crystal	space group	system	observed	theory	remark	result
LiAuP2	C2/m	(010) surface, 11.3 Å film	-	r2SCAN	-	surface energy σ 0.84 J/m²
trirutile Ta2NiO6	-	Na substituting for Ta, substituted fraction x = 1/8	-	HSE06	-	calculated largest spacing between adjacent energy levels near the Fermi level 1.290 eV; calculated HOMO-LUMO gap 1.290 eV; total magnetization of the cell 4 Bohr magnetons; largest single-site spin moment (m_max) 1.030 Bohr magnetons
Cu2HgSnTe4	I-42m	Ni substituting for Sn, 1 in 4	-	PET-OMat-S (machine-learned potential)	-	energy of substitution 0.83 eV
Ru4Rh5	I4/mmm	Pd substituting for Rh (next to 8 Rh and 4 Ru), 1 in 15	-	PBEsol	-	energy of substitution 0.19 eV
BiBa4I5	Immm	-	-	PBEsol	-	directional harmonic mean hole mass ⟨1/mh*⟩⁻¹ 0.504 m_0; Voigt–Reuss–Hill shear modulus 9.04 GPa; polycrystalline Young's modulus (Hill) 23.18 GPa; ν (Hill average) 0.283; longitudinal sound speed in the polycrystalline material 2.465 km/s
Sn3Ti2S6Se4	P3m1	neutral S vacancy defect (site 2 of 6), 45-atom host supercell	-	rVV10	doubtful: the moment doesn't fit the electron count, so bands are partly filled on this k-mesh	total magnetization of the cell 1.642 Bohr magnetons; largest single-site spin moment (m_max) 0.492 Bohr magnetons
Cd5S2Se3	Imm2	(100) surface, 8.5 Å thick film	-	LDA	-	ionization energy 6.04 eV
Ba3Zn2Sn2	C2/m	neutral Sn vacancy, 28-atom cell	-	HSE06	-	density of states N(E) averaged over approximately EF ± 0.4 eV 0.489 states/eV per atom
Hg3ZnS4	-	(010) film, about 8 Å thick (on the ordered crystal's own axes), with Te for the outermost S	-	LDA	-	ionization energy 5.05 eV
V5P3N	P6_3/mcm	neutral O interstitial, 36-atom host supercell	-	r2SCAN	-	largest atomic shift in the host crystal 0.665 Å
Ag2KCs3As2	Pm	-	-	HSE06	-	bulk modulus 17 GPa
ScInGa2N4	C2/m	Cd substituting for Ga, 1 in 8	-	r2SCAN	-	energy of substitution 2.72 eV
GaMn3Hf2	P6_3/mmc	-	-	r²SCAN+rVV10	doubtful: it includes the strain energy of another functional's geometry	formation energy from the elements -0.20 eV per atom
Al2Ga3BAs6	Cm	-	-	HSE06	-	average distance from Ga to its 4 nearest neighbors 2.443 Å
L12 PbPt3	-	-	volume 16.71 Å³/atom (diffraction)	HSE06	-	volume per atom 17.0 A^3/atom
Pt2Sn3S10	C2/m	Br substituting for S (site 1 of 5), substituted fraction x = 1/30	-	HSE06+D3(BJ)	doubtful: it includes the strain energy of another functional's geometry	energy of substitution 0.81 eV